Fe2O3 (diiron trioxide) in #206 was studied in r2SCAN, where its maximum local spin moment equals 4.118 μB. When it is measured, the ordered moment is 4.02 μB (for Fe, 10 K, neutron powder diffraction).
Within PBEsol0, FeGaI6 (iron gallium iodide) in #8 is found to have a maximum local spin moment of 3.826 μB.
Within HSE06, FeIrO4 (iron iridium oxide) in #109 is found to have a maximum local spin moment of 1.808 μB.
intermetallic Fe4Pt in #87 (parallel spin alignment) was studied in AM05, where its maximum local spin moment equals 2.604 μB.